Computed values

InGaAlBN4 [I-4, #82]; HSE06 hybrid DFT; theoretical smallest direct gap 3.145 eV
In3AlP2As2 [Amm2], +1.5% uniaxial strain along [001], other dimensions held; DFT (PBEsol); theoretical smallest direct gap 0.396 eV
MgZn3S4 [R3m]; B1WC; theoretical smallest direct gap 3.265 eV; vs lab value: Zn0.75Mg0.25S (alloy, P63mc): band gap 3.95 eV (film, 300 K, optical transmission)
B3P2N [P3m1, #156]; HSE06 hybrid DFT; theoretical smallest direct gap 1.993 eV